First-principles data

Within r2SCANh, tetragonal BiScO4 [I41md] is found to have an optical permittivity ε_opt of 4.97, a min ω_opt(Γ) of 85 cm⁻¹ and a maximum phonon frequency ω_max at Γ (with NAC) of 705 cm⁻¹. monoclinic Zr2Fe3Ni4 [C2/m] was studied in r2SCAN, with independent particles, where its Im(ñ) of the film at 365 nm equals 3.13 and its optical constant n of the film at a wavelength of 365 nm equals 2.63. Within HSE06, orthorhombic La3GaO6 [Cmc21] is found to have a calculated Eg^dir of 5.62 eV. InGa2AlO6 [Pna21] was studied in r²SCAN, where its D_calc equals 5.87 g/cm3 and its cohesive energy Ec equals 5.16 eV per atom. Within Boltzmann equation in r2SCAN, beta-beryllium oxide is found to have a relative coherence contribution to the lattice thermal conductivity at room temperature (BTE, r2SCAN) of 0.16 %, a κL anisotropy (max/min) at room temperature from the r²SCAN phonon BTE of 1.85, a r2SCAN BTE phonon thermal conductivity κph in the direction of poorest heat conduction at room temperature of 160.73 W/m·K, an average phonon linewidth-to-frequency ratio at room temperature from the Boltzmann transport equation with r2SCAN of 0.28 %, an average κL at room temperature (BTE, r2SCAN) of 206.06 W/m·K and an average lattice thermal conductivity at room temperature for a grain size of 20 nm (r2SCAN) of 36.8 W/m·K. Experimentally, BeO (P63mc) has a thermal conductivity of 270 W/(m K) (ceramic, 298 to 573 K). zincospiroffite (Zn2Te3O8) was studied in r²SCAN, where its formation energy per atom equals -1.28 eV per atom. In experiments on it, the formation enthalpy is -1722 kJ/mol (powder, 298.15 K, acid-solution calorimetry in 5 N HCl). Within r²SCAN, NiAl2 [Fm-3m] is found to have a net spin moment of 0.00 μB per atom. Within r²SCAN, the tetragonal Y5BeS4(001) surface [I4/m] is found to have a γ_surf of 0.81 J/m^2. Within HSE06, rhombohedral Cs2Zr(BO3)2 [R-3m] is found to have a calculated Eg^dir of 5.22 eV. Within mBJ, full-Heusler Fe2TiSi is found to have a calculated difference between the lowest direct gap and the fundamental band gap in mBJ of 0.05 eV. trigonal CaMg2Sb2 [P-3m1] was studied in a thermal average over PBEsol's bands (fitted to HSE06's), where its electron conductivity mass m*c from the HSE06 band structure equals 0.305 m₀. hexagonal Sc2MgO [P63/mmc] was studied in r2SCAN, harmonic, where its r2SCAN wavenumber of the lowest Γ-point optical phonon (negative when imaginary) equals 49 cm⁻¹, its highest Γ-point phonon frequency without LO-TO splitting (r2SCAN) equals 426 cm⁻¹, its lowest cell-doubling phonon frequency (r2SCAN, negative if imaginary) equals 32 cm⁻¹, its max. imag. phonon freq. (r2SCAN, listed as negative, 0 if none) equals 0 cm⁻¹, its maximum phonon frequency (r2SCAN) equals 427 cm⁻¹ and its phonon DOS centroid (r2SCAN) equals 249 cm⁻¹. Within HSE06, orthorhombic zinc germanate [Pnma] (remark: without LO-TO splitting) is found to have an ω_max(Γ) of 839 cm⁻¹. When Zn2GeO4 (R-3) is measured, the highest zone-centre phonon is 802 cm⁻¹ (micro-Raman). the orthorhombic Ca3Cu4Zn4(110) surface [Immm] was studied in r²SCAN, where its γ_surf equals 0.91 J/m^2. hexagonal ScNbGaC [P63mc] was studied in r²SCAN, where its logarithmic average phonon frequency ω_log equals 18.6 meV and its electron–phonon coupling constant times mean square phonon energy in r2SCAN equals 329 meV². triclinic GdCuW2O8 [P-1] was studied in r2SCAN+U, where its volume equals 12.6 Å³ per atom. Experimentally, it has a volume of 12.63 Å³/atom (diffraction).